* TaSe2 (P63/mmc): PBE+D3(BJ) lattice constant a 3.422 Å, lattice constant c 12.68 Å [experimental value: a = 3.437, c = 12.8 Å (powder XRD)]
* ZrZn4Sb2As2 (P4/mmm), point defect Hf_Zr, substitution level 1/4: DFT-PBEsol lattice constant a 3.933 Å, lattice constant c 12.65 Å, mean distance from the doped site to its 6 nearest neighbours 2.800 Å, change in volume per atom -0.220 %
* Pd2CaGe2 (I4/mmm), point defect Pb_Ge, substitution level 1/10: DFT-r2SCAN lattice constant a 4.416 Å, lattice constant c 10.00 Å, mean distance from the doped site to its 5 nearest neighbours 2.776 Å, change in volume per atom 3.737 %
* Zn3Cd3S5Se (P3m1), point defect P_S (site 3 of 5), substitution level 1/15: DFT-PBEsol lattice constant a 3.967 Å, lattice constant c 19.78 Å, mean distance from the doped site to its 4 nearest neighbours 2.465 Å, change in volume per atom -0.082 %